First-principles data

trigonal GaAl3N3As (P3m1, No. 156), biaxially strained by -1.6% in the (0001) plane by r2SCAN meta-GGA => volume 12.9 Å³ per atom
orthorhombic Al2InGaPSb3 (Amm2, No. 38) by DFT (PBEsol) => bulk modulus 53 GPa
trigonal W3MoS2Se6 (P3m1, No. 156), under biaxial strain of +1.5% in the (0001) plane, other dimensions fixed by GFN1-xTB (tight binding) (remark: doubtful: it relaxed to a cell whose proportions differ from the given one's by over 8%) => calculated band gap 0.75 eV
monoclinic Cs2Al2P2S (C2/m, No. 12) by r2SCAN meta-GGA => mean electron mass 0.41 electron masses
tetragonal Zr5Ru3 (P4/mmm, No. 123), under uniaxial strain of -1.5% in the [110] direction by r2SCAN meta-GGA => density of states within about 0.2 eV of the Fermi level 0.646 states/eV per atom, energy relative to the unstrained cell 2.044 meV/atom, uniaxial stress, positive in tension -2.377 GPa
monoclinic Fr2Li3Cl5 (C2/m, No. 12) by DFT (PBEsol) => transverse speed of sound in a polycrystal 1.548 km/s, elastic Debye temperature 172.0 K
rhombohedral Ta2V3Ge (R-3m, No. 166) by PBEsol+DMFT => largest lasting moment of a d shell in the paramagnet 0.253 μB, largest instantaneous moment of a d shell 1.853 μB, mass enhancement of the quasiparticles 1.197
orthorhombic ZnCd3Se4 (Amm2, No. 38) by r2SCAN meta-GGA => volume 28.6 Å³ per atom
CoCu (Pm-3m) by HSE06 hybrid DFT => density of states within about 0.2 eV of the Fermi level 0.400 states/eV per atom, spin polarisation near the Fermi level -38.46 %, elastic constant C11 83.90 GPa, elastic constant C12 130.9 GPa, elastic constant C44 -186.4 GPa, largest spin moment on one atom 2.337 μB
Sc2AsTe (R-3m) by HSE06 hybrid DFT => energy of formation -1.51 eV per atom
monoclinic Ca2Zn2SiGe (C2/m, No. 12) by optB88-vdW (remark: doubtful: it includes the strain energy of another functional's geometry) => energy of mixing from CaZnSi and CaZnGe in the P63/mmc structure 0.013 meV/atom
tetragonal ScRhAg2 (I4/mmm, No. 139) by r2SCAN-L => volume 17.0 Å³ per atom
trigonal Sr2LaFe2RuO9 (P-3m1, No. 164) by LDA+U => net moment 0.63 μB per atom
monoclinic GeO2 (P2_1/c, No. 14) by r2SCAN+rVV10 => volume 14.0 Å³ per atom [experiment: GeO2 (P42/mnm): volume = 9.26 Å³/atom (diffraction)]
cubic PdAl2 (Fm-3m, No. 225) by r2SCAN meta-GGA => lattice constant a 5.901 Å, density 5.183 g/cm³, mean distance to the nearest neighbour 2.555 Å, mean distance from Al to its 4 nearest neighbours 2.555 Å
monoclinic TiNbSe4 (P2/m, No. 10) by rVV10 => density of states within about 0.4 eV of the Fermi level 0.559 states/eV per atom, highest zone-centre vibration of the computed cell 287.9 cm⁻¹